Simulation summary

wurtzite InP (space group P63mc) by GFN1-xTB (tight binding) => lowest optical phonon at the zone centre (negative if imaginary) 46.29 cm⁻¹
corundum-type Ga2O3, biaxially strained by -1.2% in the (0001) plane by DFT (r2SCAN) => lowest optical phonon at the zone centre (negative if imaginary) 161.2 cm⁻¹, mean electronic relative permittivity 3.954, long-wavelength refractive index (mean over directions) 1.988, birefringence (extraordinary less ordinary index) -0.013; vs experimental value: Ga2O3 (R-3c): refractive index = 2.01 (film, 269 nm, at 633 nm, spectroscopic ellipsometry); unstrained Ga2O3 (α, corundum, R-3c): electronic permittivity = 3.69
trigonal Cu4InGa3O8 (space group P-3m1, no. 164) by SevenNet-l3i5 (machine-learned potential) => lowest optical phonon at the zone centre (negative if imaginary) 29.55 cm⁻¹
Sc2Se2Te (space group R3m), -1% biaxial strain in the (0001) plane by PBE+D3(BJ) => lowest optical phonon at the zone centre (negative if imaginary) 63.55 cm⁻¹
monoclinic La4YLuO9 (space group Cm, no. 8) by MACE-MPA-0 (machine-learned potential) => lowest optical phonon at the zone centre (negative if imaginary) 38.33 cm⁻¹
tetragonal CuInTe2 (space group I-42d, no. 122) by DFT-PBE => lowest optical phonon at the zone centre (negative if imaginary) 49.67 cm⁻¹
hexagonal LiRuN (space group P63mc, no. 186), biaxially strained by +0.8% in the (0001) plane by DFT-PBEsol => lowest optical phonon at the zone centre (negative if imaginary) 52.28 cm⁻¹
CdCl2, sheet, -0.8% biaxial strain in its plane by SevenNet-0 (machine-learned potential) => lowest optical phonon at the zone centre (negative if imaginary) 108.3 cm⁻¹
chalcopyrite CuAlTe2, uniaxial strain ε = +1.2% along [110] by SevenNet-l3i5 (machine-learned potential) => lowest optical phonon at the zone centre (negative if imaginary) 57.51 cm⁻¹
monoclinic ScSbSTe2 (space group Cm, no. 8) by PET-OMAD-S (machine-learned potential) => lowest optical phonon at the zone centre (negative if imaginary) 44.51 cm⁻¹
trigonal InAlPSb (space group P3m1, no. 156) by PET-OMAD-S (machine-learned potential) => lowest optical phonon at the zone centre (negative if imaginary) 46.50 cm⁻¹
monoclinic HfTaWC3 (space group C2/c, no. 15) by PET-MAD-S 1.6 (machine-learned potential) => lowest optical phonon at the zone centre (negative if imaginary) -138.5 cm⁻¹